First-principles data

| Compound | Symmetry | Functional | Remark | Formation energy [eV per atom] | experiment |
|---|---|---|---|---|---|
| tetragonal SrPtAl2Si | I4mm, #107 | r²SCAN+rVV10 | doubtful: it includes the strain energy of another functional's geometry | -0.8 | - |
| SrMgAg2In2 | P-3m1 | LDA | - | -0.3 | - |
| hexagonal CaAg2Ga3 | P6/mmm, #191 | r²SCAN | - | -0.3 | - |
| orthorhombic Ti2N | Cmcm, #63 | GGA-PBEsol | - | -1.4 | Ti2N (P42/mnm): formation enthalpy -397.4 kJ/mol (handbook value quoted as experimental) |
| tetragonal Ca2NbO4 | I4/mmm, #139 | GGA-PBEsol | - | -2.8 | - |
| IrCu2Ga | P4/mmm | RPA@r²SCAN | - | -0.2 | - |
| LaLu3Se4F4 | Imm2 | PET-MAD-S 1.6 (machine-learned potential) | - | -3.1 | - |
| monoclinic Sb3GaSe4Te2 | Cm, #8 | LDA | doubtful: it includes the strain energy of another functional's geometry | -0.2 | - |
| K2Pt3Se4 | Fmmm | BEEF-vdW | - | -0.7 | - |
| Rb3AuBr2 | Immm | vdW-DF2 | - | -1.7 | - |
| orthorhombic CoNi2IrAl4 | Pmmm, #47 | optB88-vdW | - | -0.7 | - |
| KIBr | C2/m | GGA-PBEsol | - | -1.3 | - |
| Al3InS6 | Cm | HSE | - | -1.1 | - |
| V8Ir | I4/mmm | GGA-PBEsol | - | -0.2 | - |
| orthorhombic Rb2PdOSe | Imm2, #44 | r²SCAN | - | -1.0 | - |
| tetragonal LiLaCoAl2 | P4/mmm, #123 | r²SCAN | - | -0.3 | - |
| trigonal CrHfWN3 | P3m1, #156 | r²SCAN+rVV10 | - | -0.8 | - |
| hexagonal Ta3WN4 | P-6m2, #187 | PET-MAD-S 1.6 (machine-learned potential) | - | -1.0 | - |
| monoclinic BiSbS2Te | Cm, #8 | PBEsol+D3 | doubtful: it includes the strain energy of another functional's geometry | -0.3 | - |
| LaYAl2 | Amm2 | GGA-PBEsol | - | -0.3 | - |
| trigonal Rb2PbCl6 | P-3m1, #164 | r²SCAN | - | -1.5 | Rb2PbCl6 (Fm-3m): formation enthalpy -1293 kJ/mol (single crystal, 298 K) |
| Sc3HfGa2C2 | P3m1 | r²SCAN | - | -0.7 | - |
| Sn2SeTe | Pmmn | SOGGA11 | - | -0.4 | - |
| Fe3Al2Si | P4/mmm | SevenNet-0 (machine-learned potential) | - | -0.5 | - |
| cubic Ta2WIr | Fm-3m, #225 | AM05 | - | -0.3 | - |
| trigonal Sc2CF2 | P-3m1, #164 | PET-MAD-S 1.6 (machine-learned potential) | - | -2.7 | - |
| hexagonal LaGaGe | P6/mmm, #191 | MS2 | - | -0.8 | - |
| cubic ordered YSb0.25As0.75 | Pm-3m, #221 | PET-OMAD-S (machine-learned potential) | - | -1.5 | - |
| tetragonal Sc6AlSn | P4/mmm, #123 | PET-OMAD-S (machine-learned potential) | - | -0.4 | - |
| PbZrP2O8 | P-3m1 | MS-PBEl | - | -2.4 | - |
| monoclinic La2Pt2IBr | C2/m, #12 | r²SCAN+D3(BJ)-ATM | - | -1.7 | - |
| Mg4Pt2GaGe | P-6m2 | HSE | doubtful: it includes the strain energy of another functional's geometry | -0.7 | - |